Simulation summary

Boltzmann equation in PET-OMat, on a structure that the potential relaxed and DFT didn't gives cubic HfNiGe (F-43m) (temperature: 300) an orientationally averaged κ<sub>ph</sub> at T = 300 K from the BTE with MLIP force constants of 17.15 W m-1 K-1, a lattice thermal conductivity (LTC) along the highest-LTC direction, MLFF-based BTE, 300 K of 17.15 W m-1 K-1, a smallest principal value of the MLIP-based BTE lattice thermal conductivity tensor at 300 K of 17.15 W m-1 K-1, a κ<sub>L</sub> anisotropy (max/min) at 300 K from the phonon BTE with an ML potential of 1.00, an isotopically pure mean κ<sub>L</sub> at 300 K (MLIP, BTE) of 17.89 W m-1 K-1 and an average fractional linewidth Γ/ω at T = 300 K from the phonon BTE with an ML potential of 0.6 %.
Boltzmann equation in PET-MAD (on a structure that the potential relaxed and DFT didn't) predicts that GaAlN2 (R3m) (temperature: 300) has an orientationally averaged κ<sub>ph</sub> at T = 300 K from the BTE with MLIP force constants of 107.3 W m-1 K-1, an isotopically pure mean κ<sub>L</sub> at 300 K (MLIP, BTE) of 117.7 W m-1 K-1, an average fractional linewidth Γ/ω at T = 300 K from the phonon BTE with an ML potential of 0.2 % and a Λ<sub>50</sub> at 300 K (phonon BTE, MLIP) of 166.6 nm.
Boltzmann equation in PET-MAD, on a structure that the potential relaxed and DFT didn't gives chalcopyrite silver gallium selenide (temperature: 300) an orientationally averaged κ<sub>ph</sub> at T = 300 K from the BTE with MLIP force constants of 0.92 W m-1 K-1, a lattice thermal conductivity (LTC) along the highest-LTC direction, MLFF-based BTE, 300 K of 0.95 W m-1 K-1, a smallest principal value of the MLIP-based BTE lattice thermal conductivity tensor at 300 K of 0.85 W m-1 K-1, a κ<sub>L</sub> anisotropy (max/min) at 300 K from the phonon BTE with an ML potential of 1.12, an isotopically pure mean κ<sub>L</sub> at 300 K (MLIP, BTE) of 0.92 W m-1 K-1 and an average fractional linewidth Γ/ω at T = 300 K from the phonon BTE with an ML potential of 4.4 %. As measured, it has a thermal conductivity of 1.1 W/(m K) (295 K, earlier value).
Boltzmann equation in PET-MAD, on a structure that the potential relaxed and DFT didn't gives monoclinic LuWN<sub>3</sub> (C2/m) (temperature: 300, grain: 50) an orientationally averaged κ<sub>ph</sub> at T = 300 K from the BTE with MLIP force constants of 6.33 W m-1 K-1, a lattice thermal conductivity (LTC) along the highest-LTC direction, MLFF-based BTE, 300 K of 8.58 W m-1 K-1, a smallest principal value of the MLIP-based BTE lattice thermal conductivity tensor at 300 K of 3.12 W m-1 K-1, a κ<sub>L</sub> anisotropy (max/min) at 300 K from the phonon BTE with an ML potential of 2.75, an isotopically pure mean κ<sub>L</sub> at 300 K (MLIP, BTE) of 6.34 W m-1 K-1 and an average fractional linewidth Γ/ω at T = 300 K from the phonon BTE with an ML potential of 1.8 %.